{"formula": "CsCdBr3 (caesium cadmium bromide)", "sg": "P63/mmc, No. 194", "xc": "HSE06@PBE", "calculated minimum vertical band gap [eV]": 3.959, "experiment": "optical gap = 4.1 eV (experimental value quoted from earlier work)"}
{"formula": "(110) Al2CuNi surface", "sg": "P4/mmm, No. 123", "case": "6.2 Å thick film", "xc": "optB86b-vdW", "workfunction [eV]": 4.8}
{"formula": "(10-10) Pb2SnSeTe2 surface", "sg": "P-3m1, No. 164", "case": "15.4 Å thick film", "xc": "hybrid DFT (HSE06)", "calculated energy gap [eV]": 0.8}
{"formula": "MgZnSn2O6", "sg": "R3", "xc": "DFT-PBE", "heat of formation [eV/atom]": -1.8}
{"formula": "Ti8C5", "sg": "R-3m", "case": "neutral C vacancy (site 3 of 3), 26-atom cell", "xc": "DFT-PBE", "average DOS within approximately ±0.4 eV of the Fermi level [states/eV per atom]": 0.598}
{"formula": "LaNbO4 (lanthanum niobate)", "sg": "I41/a, No. 88", "case": "(001) facet, 11.7 Å thick film", "xc": "DFT-PBEsol", "calculated energy gap [eV]": 3.7, "experiment": "bulk LaNbO4 (monoclinic fergusonite, C2/c): band gap = 4.35 eV (powder, UV-vis diffuse reflectance)"}
{"formula": "PtSnS4", "sg": "P2/m, No. 10", "xc": "GLLB-SC", "electron effective mass [m_0]": 0.49}
{"formula": "ZrSe2 (zirconium diselenide)", "sg": "Pca21, No. 29", "case": "point defect v(Se)× (3-fold site), 24-site supercell", "xc": "BLYP", "calculated max. energy gap near EF [eV]": 0.782, "calculated E_LUMO − E_HOMO [eV]": 0.000, "experiment": "undoped ZrSe2 (phase not stated): band gap = 1.2 eV (single crystal, 298 K, indirect, E perpendicular to c, optical transmission)"}